First-principles data

compound & symmetry & functional & mean atomic volume [Å³ per atom] & measured \\
\hline
KIn$_2$F$_7$ & Cmmm & r2SCAN & 15.0 & KIn2F7 (P21/m): volume = 14.44 Å³/atom (diffraction) \\